Compound & Space group & System & Method & Remark & Result & experimental value \\
\hline
PuSb (plutonium antimonide) & #225 & under biaxial strain of +0.75% in the (001) plane & r2SCAN & - & net moment 2.5 μB/atom & unstrained PuSb (Fm-3m): saturation moment per atom = 0.335 μB (magnetization along the easy [100] axis) \\
CoCuLa₂Mg & #123 & same cell size and shape as MgLa₂CoAg & HSE06 & - & density of states within about 0.2 eV of the Fermi level 0.429 states/eV per atom; largest spin moment on one atom 0.000 μB & - \\
GeN₈Si₄Sn & #6 & -0.5% axial strain in the [100] direction & HSE06@PBE & - & calculated smallest direct gap 4.377 eV & - \\
F₆PbRbRh & #216 & at 2 GPa & WC & - & mean electron mass 0.70 m_e & - \\
Sr2NiAu & P63/mmc & - & MACE-MPA-0 (machine-learned potential) & - & lowest optical phonon at the zone centre (negative if imaginary) 16.41 cm⁻¹ & - \\
Ag₆AsO₈P & #146 & under biaxial strain of -3% in the (101̄0) plane & r2SCAN & doubtful: the cells may differ in a second way, such as a distortion that only some of them made, so their differences needn't come from the stated change & calculated smallest direct gap 0.556 eV & - \\
Ge₃Ta₃W & #160 & - & r2SCAN & - & volume 17 Å³/atom & - \\
Mo₂STe₃ & #156 & +3% biaxial strain in (0001), no Poisson relaxation & rev-vdW-DF2 & - & mean distance to the nearest neighbour 2.660 Å; shortest distance from S to its first shell of neighbours 2.489 Å; longest distance from S to its first shell of neighbours 2.489 Å & - \\
O₂Sm & #12 & - & HSE06 & - & largest spin moment on one atom 4.900 μB & - \\
CoRh & P-3m1 & - & r2SCAN & - & net moment 1.3 μB/atom & - \\
BeMgO₂ & #122 & - & PBEsol & - & elastic constant C33 157.3 GPa; elastic constant C44 126.8 GPa; Poisson's ratio (Hill average) 0.310; longitudinal speed of sound in a polycrystal 9.144 km/s; transverse speed of sound in a polycrystal 4.795 km/s; elastic Debye temperature 765.7 K & - \\
B₄N₂PSb & #8 & -3% biaxial strain in (100), no Poisson relaxation & HSE06 & - & calculated band gap 0.0 eV & - \\
BFe₆N₂ & #162 & at 15 GPa & optB86b-vdW & - & net moment 0.9 μB/atom & - \\
Ga₄In₃P₃Sb₄ & #160 & +1.5% axial strain in the [0001] direction & PET-MAD-S 1.6 (machine-learned potential) & - & energy relative to the unstrained cell 1.880 meV/atom; uniaxial stress, positive in tension 1.452 GPa & - \\
Fr₂LiNaSe₂ & #115 & uniaxial [100] strain of +3%, laterally clamped & PBEsol & - & onset of strong absorption (10 per μm) 3.055 eV; reflectance at 589 nm 19.07 %; refractive index at 589 nm 2.529; extinction coefficient at 589 nm 0.214; refractive index at 193 nm 1.343; extinction coefficient at 193 nm 1.371 & - \\
Fe₆NiPt₅ & #71 & under biaxial strain of -1% in the (100) plane & EAM (force field) & - & energy relative to the unstrained cell 1.062 meV/atom; mean in-plane stress, positive in tension -1.419 GPa & - \\
As₂BIn₂Sb & #44 & - & r2SCAN & - & energy of formation 0.1 eV/atom & - \\
LuScO3 & R3m & - & LAK & - & hole mass (harmonic mean over directions) 0.950 m_e & - \\
NbC (niobium(IV) carbide) & #187 & +0.8% axial strain in the [0001] direction & HSE12 & - & density of states within about 0.2 eV of the Fermi level 0.530 states/eV per atom & - \\
Ni₃SbSn₂ & #63 & - & PET-OMat-S (machine-learned potential) & - & volume 17 Å³/atom & - \\
AlBGa₃P₅ & #160 & - & PET-OMat-S (machine-learned potential) & - & energy of formation -0.3 eV/atom & - \\
Sr2Fe2Ti4O13 & C2/m & - & r2SCAN & - & largest spin moment on one atom 4.070 μB & - \\
Ni₃Pt & #194 & - & LDA & - & net moment 0.6 μB/atom & Ni0.75Pt0.25 (alloy): saturation moment per atom = 0.44 μB \\
MoNiRuW & #25 & -1.6% axial strain in the [010] direction & AM05 & - & volume 14 Å³/atom & - \\
Sn4CGe3 & P3m1 & +3.6% shear strain between [0001] and [1-100] & PET-OMat-S (machine-learned potential) & - & energy relative to the unstrained cell 2.472 meV/atom; shear stress 0.822 GPa & - \\
WC-type NbN & P-6m2 & +2.25% shear strain between [1-100] and [0001] & MS2 & - & density of states within about 0.2 eV of the Fermi level 0.093 states/eV per atom & - \\
RbMnCl₃ (rubidium trichloromanganate) & #221 & - & PBEsol & - & energy of formation -1.5 eV/atom & RbMnCl3 (hexagonal, hexagonal BaTiO3 type, P63/mmc): formation enthalpy = -224.7 kcal/mol, or -1.949 eV/atom (298 K, solution calorimetry) \\
FeSi-type SbZr & - & - & PET-OMat-S (machine-learned potential) & - & bulk modulus 101 GPa & - \\
TiWAlC & P-6m2 & +1% uniaxial strain along [1-100] & r2SCAN & - & density of states within about 0.2 eV of the Fermi level 0.543 states/eV per atom; energy relative to the unstrained cell 1.145 meV/atom; uniaxial stress, positive in tension 2.822 GPa & - \\
ScCl₃ (scandium(III) chloride) & - & 2D form & r²SCAN+rVV10 & - & electron affinity 4.2 eV & - \\
Se2S & P1 & - & rev-vdW-DF2 & - & volume 29 Å³/atom & - \\
KSbSeTe & #160 & - & RPA@r²SCAN & - & energy of formation -0.7 eV/atom & - \\